Calculated properties

crystal, symmetry, functional, average volume per atom [A^3/atom], expt.
monoclinic Ni₃SnP₆, "C2/c, no. 15", r2SCAN meta-GGA, 16.9, -
rhombohedral NbSi₂N₄, "R3m, no. 160", r2SCAN meta-GGA, 11.0, -
K2AgSb, Cmcm, r2SCAN meta-GGA, 34.2, K2AgSb (C2221): volume 33.97 Å³/atom (diffraction)
orthorhombic Sr₂Co₂O₅, "Pbam, no. 55", r2SCAN+U, 12.8, Sr2Co2O5 (Ima2): volume 13.36 Å³/atom (diffraction)
elpasolite Cs2LiLaCl6, Fm-3m, r2SCAN+rVV10, 29.9, -
ZrWTe, P4/nmm, r2SCAN+rVV10, 22.0, -
monoclinic Li₂AgLuCl₆, "C2, no. 5", r2SCAN meta-GGA, 22.9, -
tetragonal YSc₂H₆, "I4/mmm, no. 139", r2SCAN meta-GGA, 9.9, -
orthorhombic KVOF₃, "Amm2, no. 38", r2SCAN+rVV10, 14.8, -
hexagonal RbAu₃Se₂, "P6₃/mmc, no. 194", HSEsol, 34.7, RbAu3Se2 (P-3m1): volume 28.17 Å³/atom (diffraction)
monoclinic Li₇N₂F, "C2, no. 5", HSE06 hybrid DFT, 10.6, -
orthorhombic Pr₂Zn₃, "Immm, no. 71", DFT (PBE), 23.5, -
ZnCr2TeSe3, R-3m, r2SCAN meta-GGA, 22.2, -
tetragonal K₃FeO₄, "I-42m, no. 121", r2SCAN+U, 18.7, K3FeO4 (Pnma): volume 17.15 Å³/atom (diffraction)
monoclinic Cr₃(PO₄)₂, "C2, no. 5", r2SCAN+U+rVV10, 11.2, -
Ni3In3Ga4, Im-3m, r2SCAN meta-GGA, 16.6, -
NaAg(CO3)2, I4/m, r2SCAN meta-GGA, 13.2, -
CuNi(TeO3)2, P21/c, r2SCAN meta-GGA, 11.9, -
cubic K₂MnCl₆, "Fm-3m, no. 225", r2SCAN meta-GGA, 25.3, volume 24.92 Å³/atom (diffraction)
RbFeMo2O8, P-3m1, HSE06 hybrid DFT, 18.1, -
hexagonal RbCdAs, "P-6m2, no. 187", HSEsol, 31.6, -
orthorhombic KBa₂CrTe₅, "Amm2, no. 38", r2SCAN+rVV10, 33.1, -
monoclinic KTl₅S₃, "C2/m, no. 12", r2SCAN+rVV10, 30.9, -
hexagonal Y₂NiSi₃, "P6/mmm, no. 191", r2SCAN meta-GGA, 18.4, -
monoclinic LiCoF₄, "P2₁/c, no. 14", r2SCAN+U, 10.2, volume 10.65 Å³/atom (diffraction)
tetragonal PtBe₂, "I4/mmm, no. 139", DFT (PBE), 10.6, -
tetragonal LuSbTe, "P4/nmm, no. 129", r2SCAN+rVV10, 26.7, -
monoclinic NiMnF₈, "C2/m, no. 12", r2SCAN+U, 11.8, -
orthorhombic Mn₄Fe₂As₃, "Amm2, no. 38", DFT (PBE), 13.1, -
orthorhombic Fe₃As₂P₄, "Pnnm, no. 58", r2SCAN meta-GGA, 13.4, -
monoclinic LiCuSbO₄, "P2/c, no. 13", r2SCAN meta-GGA, 11.3, -
monoclinic LiAsO₃, "C2/c, no. 15", r2SCAN+D4, 11.4, volume 11.80 Å³/atom (diffraction)